Computed values

formula & space group & system & method & remark & result & lab value \\
\hline
C8H18N2O4 & C2/m & at 3 GPa & r2SCAN+D3(BJ) & - & unit-cell parameter a 13.22 Å; lattice parameter b 6.253 Å; lattice parameter c 5.546 Å; crystal density 1.530 g/cm3; average nearest-neighbor distance ⟨d$_{NN}$⟩ 1.115 Å; smallest first-neighbour distance of hydrogen 1.056 Å & C8H18N2O4 (C2/m): a = 13.17, b = 7.182, c = 5.798 Å (single crystal, 298 K, single-crystal X-ray diffraction, on the paper's own axes) \\
AlB$_{3}$P$_{3}$As & Cm & - & GFN1-xTB (tight binding) & - & cell volume per atom 14.5 Å^3/atom & - \\
cesium bromide CsBr$_{3}$ & R-3m & - & HSE06 hybrid DFT & - & conduction-band effective mass 1.10 m_0 & - \\
CdMg$_{2}$Zn$_{2}$SeTe$_{4}$ & Cm & - & GGA-PBEsol & - & ΔH$_{f}$ -0.59 eV atom⁻¹ & - \\
L21 Co$_{2}$FeIn & - & - & r2SCAN meta-GGA & - & cell volume per atom 13.1 Å^3/atom & volume = 11.67 Å³/atom (diffraction) \\
C15H10O2 & P-1 & at 4.5 GPa & rVV10 & - & calculated minimum vertical band gap 1.411 eV & - \\
ordered TiGe$_{0.4}$Si$_{0.6}$ & P2/m & - & GGA-PBEsol & - & cell volume per atom 14.6 Å^3/atom & - \\
HfVS$_{3}$Te & P3m1 & under biaxial strain of +3% in the (0001) plane & TM & - & density of states within about 0.2 eV of the Fermi energy 0.404 states/eV per atom; spin polarization P close to the Fermi level 79.91 %; maximum spin magnetic moment on a single atom 1.362 μ_B & - \\
Al$_{4}$N$_{2}$AsSb & P-4m2 & with the lattice vectors of Ga$_{4}$N$_{2}$AsSb & HSE06 hybrid DFT & - & calculated band gap 0.00 eV & - \\
Mg$_{3}$SSe$_{2}$ & P3m1 & - & HSE12 & - & calculated band gap 3.97 eV & - \\
lanthanum scandium antimonide La$_{5}$ScSb$_{6}$ & C2/m & - & PET-MAD-S 1.6 (machine-learned potential) & - & cell volume per atom 33.5 Å^3/atom & - \\
CuOF & Pna21 & - & HSE06+D3(BJ) & doubtful & calculated band gap 1.20 eV & - \\
cobalt bismuth oxide Co$_{2}$BiO$_{6}$ & P-31m & - & GGA-PBEsol & - & density of states within about 0.2 eV of the Fermi energy 0.621 states/eV per atom; spin polarization P close to the Fermi level -50.75 %; maximum spin magnetic moment on a single atom 0.514 μ_B & - \\
Na$_{2}$ZnSiTe$_{4}$ & I-4 & - & PET-OMat-S+D3(BJ) (machine-learned potential) & doubtful: the cell is unstable against strain in DFT & C$_{11}$ 50.13 GPa; C$_{12}$ 23.83 GPa; C$_{13}$ 18.01 GPa; C$_{33}$ 23.33 GPa; C$_{44}$ 13.84 GPa & - \\
FeInPb & Ima2 & - & mBEEF & - & total magnetic moment per atom 0.84 μB/atom & - \\
Na2InBiI6 & R3, #146 & - & HSE06 hybrid DFT & - & calculated band gap 2.26 eV & - \\